DFT results

Neutral antisite indium on the arsenic sublattice (InAs) (6-fold site) in Ca$_{3}$In$_{2}$As$_{4}$ (space group Pnnm) (supercell size: 36 atoms) was studied in PBEsol, where its average outward breathing displacement of the defect's nearest neighbours equals 0.103 Å and its largest host-atom relaxation distance equals 0.412 Å.

A (110) thin film of boron nitride (thickness: approx. 8 Å) was studied in PBEsol, where its E$_{vac}$ − E$_{VBM}$ equals 6.62 eV.

Within HSE06@PBE, Be$_{2}$SeS (space group P-4m2) is found to have a theoretical energy band gap of 3.35 eV.

Within SevenNet-l3i5 (machine-learned potential), neutral antisite selenium on the tungsten sublattice (SeW) (next to 3 S and 3 Se) in W$_{2}$SSe$_{3}$ (space group P3m1) (24-atom supercell, referenced to the pure elements) (remark: doubtful: it includes the strain energy of another functional's geometry) is found to have a defect formation enthalpy ΔH$_{f}$ of 4.63 eV.

The (010) face of MgZnO$_{2}$ (space group Pmmn) (6.4 Å thick) was studied in PBEsol, where its mean NN distance equals 2.102 Å, its film thickness measured between the outermost atomic centers equals 4.316 Å and its smallest interatomic separation equals 2.078 Å.

A neutral Nb-on-V antisite in Nb2VCN2 (space group I4/mmm) (30-atom cell) was studied in r2SCAN, where its mean density of states in a window of roughly ±0.4 eV centred on E$_{F}$ equals 0.477 states/eV per atom.

Within r2SCAN+rVV10, NbSnS2Se2 (space group Pm) (remark: doubtful: it includes the strain energy of another functional's geometry) is found to have a ΔH$_{f}$ of -0.76 eV atom⁻¹.

A sheet of ZrSnSe4 (space group C2/m) (1 layer) was studied in SevenNet-0 (machine-learned potential) (remark: doubtful: it includes the strain energy of another functional's geometry), where its ΔH$_{f}$ equals -0.86 eV atom⁻¹.

Within TPSS, the (10-10) surface of Ge3Si (space group P63mc) (13.7 Å film, hydrogen-capped) (remark: doubtful: it includes the strain energy of another functional's geometry) is found to have an E$_{surf}$ with the bulk solid and H$_{2}$ molecules as reference states of 0.259 J/m2.

Within PBEsol, the neutral arsenic vacancy (VAs) in NaMnAs (space group P4/nmm) (supercell size: 24 atoms) is found to have a theoretical energy gap between occupied and unoccupied states of 0.000 eV.

InGaPAs (space group Pm) was studied in PBEsol, where its lattice parameter a equals 5.750 Å, its cell length b equals 4.068 Å, its unit-cell edge length c equals 8.175 Å, its crystal density equals 5.044 g cm⁻³, its mean NN distance equals 2.426 Å and its conventional unit cell angle β equals 90.15 degrees.

A substitutional tungsten impurity at the titanium site (WTi) in TiTaAl$_{6}$ (space group P4/mmm) (1-in-4 doping, with +1% equibiaxial strain parallel to (001)) was studied in PBE, where its mean density of states in a window of roughly ±0.4 eV centred on E$_{F}$ equals 0.277 states/eV per atom.

Within PBE+D3(BJ), a nanosheet of WMoSe$_{4}$ (space group Pmmn) (1-layer) is found to have an E$_{vac}$ − E$_{VBM}$ of 5.17 eV.

Experiment gives LaNi5 (P6/mmm) a volume of 14.42 Å³/atom (diffraction). Within PET-OMat-S (machine-learned potential), CaCu5-type lanthanum pentanickel is found to have a volume of 14.2 Å³ per atom.

A (100) film of Mn2As (about 7 Å thick) was studied in PBEsol, where its mean density of states in a window of roughly ±0.2 eV centred on E$_{F}$ equals 0.732 states/eV per atom, its electron spin polarization in an energy window around E$_{F}$ equals -2.55 % and its largest local magnetic moment (spin contribution) equals 2.991 Bohr magnetons.

Sb substituting for Zn in ZnSiAs2 (space group R3m) (1 in 7) was studied in RPBE, where its mean density of states in a window of roughly ±0.4 eV centred on E$_{F}$ equals 0.242 states/eV per atom.

Within PET-OMAD-S+D3(BJ) (machine-learned potential), neutral antisite cadmium on the mercury sublattice (CdHg) in CdHgSe$_{2}$ (space group P3m1) (36-atom supercell, referenced to the pure elements) is found to have a defect formation enthalpy ΔH$_{f}$ of -0.71 eV.

Within GLLB-SC, CdZnTe$_{2}$ (space group P3m1) is found to have a theoretical lowest direct bandgap of 1.185 eV.

Within PBE, a (11-20) thin film of GaAlN$_{2}$ (~8 Å thick, outermost Ga replaced by In) is found to have an E$_{vac}$ − E$_{VBM}$ of 5.17 eV.

In experiments on ZnS (phase not stated), the ionisation energy is 7.5 eV (photothreshold). The (11-20) surface of wurtzite ZnS (space group P63mc) (5.8 Å film) was studied in PBEsol, where its E$_{vac}$ − E$_{VBM}$ equals 6.28 eV.

Within PBE, the (11-20) surface of AuYS2 (space group P3m1) (6.6 Å film) is found to have an E$_{vac}$ − E$_{CBM}$ of 3.31 eV.

Within PBEsol, a (100) thin film of Mg$_{4}$ZnO$_{5}$ (approximately 13 Å thick, {211} in cubic notation) is found to have an E$_{vac}$ − E$_{VBM}$ of 4.31 eV.

Si$_{6}$SnC$_{5}$ (space group P31m) was studied in PBEsol (remark: doubtful), where its average high-frequency dielectric constant equals 13.98 and its long-wavelength refractive index n$_{∞}$ averaged over polarisation directions equals 3.739.

InAl$_{3}$AsPSb$_{2}$ (space group Cm) was studied in AM05, where its directionally averaged hole effective mass (harmonic mean) equals 0.167 m0.